Calculated properties

Formula  Space group  System  Theory  Remark  Result  observed
CaSe (calcium monoselenide)  R3m, no. 160  -  AM05  -  volume 25.9 Å^3/atom  -
WTi3C4  Pmm2  -  HSE06 hybrid DFT  -  volume 10.6 Å^3/atom  -
MgHg4Se5  I-4  -  HSE06 hybrid DFT  -  theoretical bandgap energy 0.55 eV  -
PdNiIn2  Fm-3m  -  BEEF-vdW  -  volume 17.3 Å^3/atom  -
BePb2S3  Immm  -  PET-OMat-S (machine-learned potential)  -  volume 22.0 Å^3/atom  -
RhCu2Sn  C2/m, no. 12  -  r2SCAN meta-GGA  -  density ρ 10.16 g/cc; mean nearest-neighbor separation 2.699 angstrom; mean separation ⟨d⟩ between tin and its 12 closest neighbors 2.722 angstrom  -
Sn4CdSeTe4  R3m, no. 160  -  HSE12  -  theoretical smallest direct gap 0.521 eV; mh* (harmonic average over directions) 0.567 m0  -
Na3GaI4  I4/mmm, no. 139  -  r2SCAN meta-GGA  -  volume 34.4 Å^3/atom  -
MnAl5  P-62m, no. 189  under biaxial strain of +1% in the (0001) plane  vdW-DF3-opt1  -  strain energy 2.343 meV per atom; mean in-plane stress (negative in compression) 2.546 GPa  -
Co2Si (dicobalt silicide)  P-62m, no. 189  -  HISS  -  net magnetization 0.76 μ_B/atom  -
Nb5W  Cmmm, no. 65  -  DFT-LDA  -  electronic density of states near the Fermi level (within about 0.4 eV) 1.230 states/eV per atom  -
ZrNbGe2O8  Immm, no. 71  at 5 GPa  PET-OMat-S (machine-learned potential)  -  volume 11.0 Å^3/atom  -
Ta4ZrNbW2Co4  Amm2, no. 38  -  DFT (PBEsol)  -  electronic density of states near the Fermi level (within about 0.4 eV) 0.939 states/eV per atom  -
WHf3Se8  P-6m2, no. 187  using the WHf3S8 cell parameters  rVV10  -  lowest ω_opt(Γ) (< 0 if imaginary) 16.28 cm^-1  -
BiSb3S4Te2  Cm, no. 8  ε_[010] = -1%, uniaxial  r2SCAN+D3(BJ)  -  strain energy 0.614 meV per atom; uniaxial stress (tension positive) -0.738 GPa  -
ordered Mg0.75Zn0.25O  Pmmm, no. 47  under biaxial strain of -1.2% in the (001) plane  DFT (PBEsol)  -  strain energy 3.301 meV per atom; mean in-plane stress (negative in compression) -4.559 GPa  -
Ga4B2As3Sb3  P3m1  -  rSCAN  -  formation enthalpy 0.10 eV atom⁻¹  -
AgGa2Ge  P4/mmm, no. 123  using the MgGa2Ge cell parameters  OFR2  doubtful: it relaxed to a cell whose proportions differ from the given one's by over 8%  electronic density of states near the Fermi level (within about 0.2 eV) 0.341 states/eV per atom; ⟨vF⟩ 10.87 10⁵ m/s  -
Ga2BNAs2  Cm, no. 8  -  rev-vdW-DF2  -  electronic density of states near the Fermi level (within about 0.4 eV) 0.101 states/eV per atom  -
HfTiSi2S8  I-4m2, no. 119  ε_[100] = -0.75%, uniaxial  PET-MAD-S 1.6 (machine-learned potential)  -  strain energy 0.369 meV per atom; uniaxial stress (tension positive) -0.798 GPa  -
chalcopyrite copper indium disulfide  I-42d, no. 122  under biaxial strain of +3% in the (001) plane  DFT-LDA  without LO-TO splitting  maximum zone-center phonon frequency (no LO-TO splitting) 318 cm^-1  unstrained CuInS2 (I-42d): highest zone-centre phonon = 328 cm⁻¹ (infrared spectroscopy)
Y3As2Bi  P-3m1, no. 164  under biaxial strain of +0.8% in the (0001) plane  HSE06 hybrid DFT  -  electronic density of states near the Fermi level (within about 0.2 eV) 0.127 states/eV per atom; strain energy 1.172 meV per atom; mean in-plane stress (negative in compression) 0.935 GPa  -
LiAuSb2  C2/m  -  r2SCAN meta-GGA  -  average of the 6 shortest interatomic distances from the Sb site 2.848 angstrom  -
Na3AuO  Pm-3m, no. 221  -  BLYP+D3(BJ)  -  theoretical bandgap energy 1.13 eV  -
RhSn2  Fm-3m, no. 225  -  HSE06 hybrid DFT  -  electronic density of states near the Fermi level (within about 0.2 eV) 0.303 states/eV per atom; ⟨vF⟩ 10.35 10⁵ m/s  -
K5RbTe2F2  I4/mmm, no. 139  -  r2SCAN meta-GGA  -  density ρ 3.193 g/cc; mean nearest-neighbor separation 2.859 angstrom; a-axis lattice constant 7.482 angstrom; lattice parameter c 10.67 angstrom; mean separation ⟨d⟩ between rubidium and its 2 closest neighbors 2.740 angstrom; mean separation ⟨d⟩ between potassium and its 2 closest neighbors 2.636 angstrom  -
SiSTe  R-3m  +1.5% biaxial strain in the (0001) plane  rev-vdW-DF2  -  volume 23.3 Å^3/atom  -
Cd2GeS4  I-42m, no. 121  -  MACE-MPA-0 (machine-learned potential)  -  C44 19.14 GPa; Poisson's ratio (Voigt–Reuss–Hill average) 0.322; polycrystalline longitudinal sound velocity 3.455 km s⁻¹; transverse acoustic velocity vT in polycrystalline form 1.770 km s⁻¹; Debye temperature ΘD from the average sound velocity 199.0 K  -
In4AlP4Sb  Imm2  -  PET-OMAD-S (machine-learned potential)  -  Voigt–Reuss–Hill shear modulus 27.38 GPa; E_VRH 71.55 GPa; Poisson's ratio (Voigt–Reuss–Hill average) 0.306; estimated Vickers hardness (empirical correlation) 4.135 GPa; polycrystalline longitudinal sound velocity 4.572 km s⁻¹; transverse acoustic velocity vT in polycrystalline form 2.415 km s⁻¹  -
PdCd  Pm-3m, no. 221  using the PdIn cell parameters  AM05  without LO-TO splitting  maximum zone-center phonon frequency (no LO-TO splitting) 163 cm^-1  -
Na2MoOF5  I4mm, no. 107  -  DFT (PBEsol)  -  volume 16.4 Å^3/atom  -
Sr2Se3  I41md, no. 109  at 4 GPa  PET-OMat-S (machine-learned potential)  without LO-TO splitting  maximum zone-center phonon frequency (no LO-TO splitting) 206 cm^-1  -